Calculated properties

At the PET-MAD-S 1.6 (machine-learned potential) level, cubic PbBF₄I (F4̄3m, #216) shows a volume of 17 Å³/atom.
According to bond-order (force field), Cd6Se5Te (Cm) (-0.8% biaxial strain in the (100) plane) has a volume of 28 Å³/atom.
According to r²SCAN+D3(BJ), monoclinic ordered InTe₀.₁₂₅S₀.₁₂₅Se₀.₇₅ (Cm, #8) (-1.6% (100) biaxial strain) has a volume of 29 Å³/atom.
According to r2SCAN meta-GGA, orthorhombic ordered Hg₀.₂₅Zn₀.₇₅S₀.₅Se₀.₅ (Pmm2, #25) has a volume of 23 Å³/atom.
In experiments on MnPtSn (F-43m) at ambient pressure, the volume is 20.47 Å³/atom (diffraction). At the r2SCAN meta-GGA level, half-Heusler MnPtSn (under an applied pressure of 12 GPa) shows a volume of 18 Å³/atom.
According to SCAN, 4H-GeC (-1% (0001) biaxial strain) has a volume of 12 Å³/atom.
At the GGA-PBE level, hexagonal V₄InC₃ (P6₃/mmc, #194) shows a volume of 11 Å³/atom.
At the GGA-PBE level, orthorhombic Fe₂IrPd₂Ni₃ (Pmm2, #25) shows a volume of 13 Å³/atom.
At the GGA-PBEsol level, orthorhombic W₅MoN₆ (Imm2, #44) (+3% (001) biaxial strain) shows a volume of 10 Å³/atom.
At the PBE+D3(BJ) level, AlB2As3 (P-3m1) (at 4.5 GPa) shows a volume of 15 Å³/atom.
Measurements on CdTe (F-43m) find a volume of 34.01 Å³/atom (diffraction). According to DFT-LDA, hexagonal CdTe has a volume of 34 Å³/atom.
When ZrSiS (P4/nmm) is measured, the volume is 16.86 Å³/atom (diffraction). According to GGA-PBEsol, tetragonal ZrSiS (P4/nmm, #129) has a volume of 17 Å³/atom.
Measurements on Ta (P-421m) find a volume of 18.41 Å³/atom (diffraction). According to GGA-PBE, hcp Ta (P6₃/mmc, #194) has a volume of 19 Å³/atom.
According to DFT-LDA, SiGe (R-3m) has a volume of 17 Å³/atom.
According to MACE-MPA-0 (machine-learned potential), CdMnTe2 (P-4m2) has a volume of 35 Å³/atom.
According to Stillinger-Weber (force field), tetragonal ordered Hg₀.₅Cd₀.₅Te (P4̄m2, #115) has a volume of 34 Å³/atom.
At the PET-MAD-S 1.6 (machine-learned potential) level, tetragonal SnZn₂Te₃ (I4/mmm, #139) shows a volume of 26 Å³/atom.
According to DFT-LDA, monoclinic HfV₃O₈ (P2/m, #10) has a volume of 10 Å³/atom.
Experimentally, unstrained GeSe (Pnma) has a volume of 22.57 Å³/atom (diffraction). According to DFT-LDA, alpha-GeSe (+1% (100) biaxial strain) has a volume of 22 Å³/atom.
In experiments on TiCo3 (Pm-3m), the volume is 11.80 Å³/atom (diffraction). According to EAM (force field), L12 TiCo₃ (Pm3̄m, #221) has a volume of 13 Å³/atom.
At the PET-OMat-S (machine-learned potential) level, cubic Hf₄Co₇Ge₆ (Im3̄m, #229) shows a volume of 14 Å³/atom.
According to r2SCAN meta-GGA, hexagonal NbMo₂C₃ (P6̄2m, #189) (under an applied pressure of 10 GPa) has a volume of 10 Å³/atom.
At the SevenNet-0 (machine-learned potential) level, orthorhombic ZrNbMn (Imma, #74) (-0.8% uniaxial deformation along [001]) (remark: doubtful: it relaxed to a cell whose proportions differ from the given one's by over 8%) shows a volume of 17 Å³/atom.
When unstrained CdF2 (Fm-3m) is measured, the volume is 13.03 Å³/atom (diffraction). At the PET-OMat-S+D3(BJ) (machine-learned potential) level, fluorite CdF₂ (+1.6% (111) biaxial strain) shows a volume of 14 Å³/atom.
At the GGA-PBEsol level, orthorhombic SnGe₂S₃ (Immm, #71) shows a volume of 21 Å³/atom.
At the GGA-PBEsol level, monoclinic ordered PtSi₀.₂₅Ge₀.₇₅ (Pm, #6) shows a volume of 16 Å³/atom.
According to GGA-PBE, trigonal TiTaN₂ (P3̄m1, #164) has a volume of 10 Å³/atom.
As measured, unstrained BPO4 (I-4) has a volume of 10.38 Å³/atom (diffraction). According to r²SCAN+D4, cristobalite-type BPO₄ (I4̄, #82) (+0.5% uniaxial deformation along [100]) has a volume of 10 Å³/atom.
At the GGA-PBEsol level, monoclinic Cr₂VTe₄ (C2/m, #12) (-2% (001) biaxial strain) shows a volume of 22 Å³/atom.
When Sb (R-3m) is measured, the volume is 30.14 Å³/atom (diffraction). At the DFT-LDA level, rhombohedral Sb shows a volume of 30 Å³/atom.
At the GGA-PBEsol level, rhombohedral CoAl (R3̄m, #166) (+1% (0001) biaxial strain) shows a volume of 12 Å³/atom.
According to PET-MAD-S 1.6 (machine-learned potential), K2MgF2Cl2 (I4/mmm) has a volume of 23 Å³/atom.